Computed values

| Compound | Space group | System | Theory | Result | experiment |
|---|---|---|---|---|---|
| In2GeSnO7 | Cm | - | r²SCAN | electron effective mass m* 0.24 m0 | - |
| cubic BAs | - | at 4 GPa | PBE | volume 13.6 Å³/atom | BAs (F-43m) at ambient pressure: volume 13.63 Å³/atom (diffraction) |